HSE06 run on Cs3InSbAs (Ima2) finished: calculated band-gap energy = 1.19 eV
r²SCAN run on Sc6Au5 (Immm), (123) surface finished: E_surf = 1.21 J/m2
r2SCAN+rVV10 run on tetragonal GaAl2Sb3 (#119), temperature: 300 finished: lattice thermal conductivity along the most conductive direction at 300 K (BTE, r2SCAN) = 41.13 W/mK, average lattice thermal conductivity κ_L at 300 K without isotope scattering (Boltzmann transport equation, r2SCAN) = 38.69 W/mK, 4-phonon to total scattering rate ratio for heat-carrying modes (phonon BTE, r2SCAN, 300 K) = 17.4 %, thermal-conductivity-weighted median phonon mean free path at 300 K from r2SCAN BTE calculations = 909.2 nm, r2SCAN phonon thermal conductivity in the a direction at 300 K from Boltzmann transport theory = 41.13 W/mK, κ_L along b at 300 K (r2SCAN, phonon BTE) = 41.13 W/mK
strained cells' levels (r2SCAN, without spin-orbit coupling) run on BiSb3Te6 (C2/m) finished: valence-band deformation potential = 5.4 eV
r2SCAN+rVV10 run on orthorhombic VS (#63) finished: net magnetic moment μ = 0.00 μB/atom
r2SCANh run on monoclinic LiNbO2F2 (#4) finished: high-frequency dielectric constant = 3.49, frequency of the lowest Γ-point optical mode = 93 1/cm, highest Γ-point phonon frequency including LO–TO splitting = 929 1/cm
HSE06 run on Ni6PtO8 (Fm-3m) finished: highest zone-centre vibrational wavenumber from HSE06, excluding the LO shift = 635 1/cm, maximum IR mode intensity calculated with HSE06 = 4852 km/mol per formula unit, volume-normalized sum of all IR mode intensities calculated with HSE06 = 51.03 km/mol per Å³, strongest IR line intensity normalized to the sum of all IR intensities, calculated with HSE06 = 64 %, HSE06 frequency of the most intense IR mode = 380 1/cm
HSE06 run on trigonal LiBiSe2 (#156) finished: minimum vertical separation between the two lowest conduction bands near the CBM (HSE06, up to 5 eV) = 1.55 eV
Boltzmann equation in r2SCAN, with Tl's mass set to 23 run on cubic Tl2GaTi(AsO4)3 (#198), temperature: 300, mass of: Tl, mass: 23.0 finished: wave-like tunneling fraction of the lattice thermal conductivity at 300 K from the Boltzmann transport equation in r2SCAN with the mass of one element altered = 61.88 %, four-phonon contribution to the total scattering rate of heat-carrying phonons at 300 K with one element's mass modified (BTE, r2SCAN) = 17.3 %, mean free path above which phonons carry half of the heat at 300 K (Boltzmann transport equation, r²SCAN, altered mass for one element) = 18.1 nm, BTE-calculated LTC along the a axis at 300 K using r2SCAN with one element assigned a different mass = 1.37 W/mK, κ_L along b at 300 K (r2SCAN, phonon BTE, modified mass for one element) = 1.37 W/mK, r²SCAN Boltzmann transport lattice thermal conductivity κ_lat along c at 300 K with an artificial mass for one element = 1.37 W/mK
r2SCAN+rVV10 run on monoclinic As2Te3 (#14) finished: V/N = 30.9 Å3/atom [experiment: As2Te3 (C2/m): volume 28.45 Å³/atom (diffraction)]
r²SCAN run on rhombohedral CaBi3O6 (#148) finished: minimum plasma frequency over polarization directions = 1.04 eV, ratio of the second-largest to the largest principal plasma energy = 0.24, total solar absorptance of a smooth, flat surface = 74 %, visible light transmission (VLT) at 10 nm film thickness = 83 %, localized surface plasmon resonance quality factor −ε_1/ε_2 at 633 nm = 0.00, reflectivity at 633 nm = 15 %
r²SCAN run on orthorhombic MgAl2GeN4 (#31) finished: net magnetic moment μ = 0.00 μB/atom
HSEsol run on orthorhombic CdSiP2 (#29) finished: calculated smallest direct gap = 2.14 eV, crystal density = 4.05 g/cc [experiment: CdSiP2 (I-42d): smallest direct gap 2.71 eV (300 K, reflectance spectra); CdSiP2 (chalcopyrite, I-42d): density 3.97 g/cm³ (pycnometric)]
Boltzmann equation in PET-MAD, on a structure that the potential relaxed and DFT didn't run on trigonal Lu2O2S (#164), temperature: 300, grain: 20 finished: fractional contribution of the wave-like channel to κ_ph at T = 300 K from the BTE using a machine-learning potential (MLP) = 1.00 %, four-phonon scattering rate normalized to the total rate for heat-carrying phonons at 300 K (BTE with MLP force constants) = 5.0 %, phonon mean free path at 50% cumulative lattice thermal conductivity at 300 K (BTE, machine-learning potential) = 57.1 nm, phonon thermal conductivity along a at 300 K from the BTE with MLIP force constants = 16.95 W/mK, lattice thermal conductivity along the b axis at 300 K from the Boltzmann transport equation with a machine-learning potential = 16.95 W/mK, phonon thermal conductivity along the c axis at 300 K from the BTE with an ML potential = 10.34 W/mK
r²SCAN run on orthorhombic ThOsSb3 (#57) finished: net magnetic moment μ = 0.00 μB/atom
Boltzmann equation in the hybrid HSE06 run on orthorhombic ScAsS3 (#62), temperature: 300 (remark: relaxed again to a c axis 10% longer than its try's) finished: HSE06-BTE ⟨κ_l⟩ at 300 K = 5.04 W/mK, lattice thermal conductivity along the least conductive direction at 300 K (BTE, HSE06) = 1.82 W/mK, anisotropy factor κ_lat(max)/κ_lat(min) at T = 300 K from the BTE with the HSE06 hybrid functional = 5.79, average phonon linewidth-to-frequency ratio at 300 K from the Boltzmann transport equation with HSE06 = 1.59 %, proportion of lattice thermal conductivity due to interband phonon tunnelling at 300 K (Boltzmann transport, HSE06) = 3.59 %
phonons at Γ and the response to a field (r2SCAN) run on SrNb2O4 (Pbcm) finished: DC dielectric constant specified in the AMSET settings = 11.7, ħω_po = 45 meV
an independent-particle absorption spectrum (r2SCAN, shifted to G0W0's gap) run on rhombohedral Dy2S3 (#167) (remark: 4f levels left out) finished: calculated absorption onset offset E_onset − E_g = 0.24 eV, Δn at 589 nm = 0.036, refractive index n (λ = 589 nm) = 2.35
Boltzmann equation in the hybrid HSE06 run on orthorhombic VOF (#62), temperature: 300 (remark: without scattering by spins, k-mesh untested) finished: HSE06-BTE ⟨κ_l⟩ at 300 K = 16.11 W/mK, κ_L along the lowest-κ_L direction (HSE06, 300 K) = 10.59 W/mK, κ_lat anisotropy (most conductive over least conductive direction) at T = 300 K in HSE06 = 2.5
r²SCAN run on orthorhombic MoRu3B8 (#25) finished: bulk elastic modulus = 309 GPa
r2SCAN+rVV10 run on thortveitite-type Sc2Ge2O7 (C2/m) finished: bulk elastic modulus = 156 GPa
r²SCAN run on tetragonal Ba3ScGe (#129) finished: net magnetic moment μ = 0.00 μB/atom
r²SCAN run on triclinic MgHg3As16 (#2) finished: bulk elastic modulus = 39 GPa
HSE06 run on a-type KCuF3 (#140) finished: net magnetic moment μ = 0.00 μB/atom
Boltzmann equation in PET-MAD, on a structure that the potential relaxed and DFT didn't run on monoclinic K2Na2BeP2 (#12), temperature: 300 finished: fractional contribution of the wave-like channel to κ_ph at T = 300 K from the BTE using a machine-learning potential (MLP) = 8.00 %, four-phonon scattering rate normalized to the total rate for heat-carrying phonons at 300 K (BTE with MLP force constants) = 11.0 %, phonon mean free path at 50% cumulative lattice thermal conductivity at 300 K (BTE, machine-learning potential) = 17.8 nm, phonon thermal conductivity along a at 300 K from the BTE with MLIP force constants = 1.62 W/mK, lattice thermal conductivity along the b axis at 300 K from the Boltzmann transport equation with a machine-learning potential = 2.21 W/mK, phonon thermal conductivity along the c axis at 300 K from the BTE with an ML potential = 2.09 W/mK
r²SCAN run on monoclinic CaCo2O4 (#10) finished: formation enthalpy = -1.87 eV per atom
r²SCAN run on PtZn4 (Cm), (130) surface finished: E_surf = 1.22 J/m2
r²SCAN run on tetragonal Ga3AlN4 (#121) finished: electron Fröhlich coupling constant α = 0.51, large-polaron binding energy E_p (electrons) = 48.2 meV, large-polaron mass m_pol (electrons) = 0.247 mₑ, Fröhlich polaron coupling constant α_h of valence-band holes = 1.29, large hole polaron binding energy = 123.8 meV, effective mass of the large hole polaron = 1.591 mₑ
r2SCAN, an upper bound run on orthorhombic KSr2BiTi4O12 (#25) finished: E_nonpolar − E_polar = 32.8 meV per atom, polarization switching barrier = 32.8 meV per atom
r²SCAN run on jacutingaite-type HgPd2Se3 finished: net magnetic moment μ = 0.00 μB/atom
r2SCAN+rVV10 run on tetragonal LiPrTe (#139) finished: bulk elastic modulus = 48 GPa
r²SCAN run on monoclinic K2In2As3 (#12) finished: V/N = 32.3 Å3/atom [experiment: K2In2As3 (P21/c): volume 28.87 Å³/atom (diffraction)]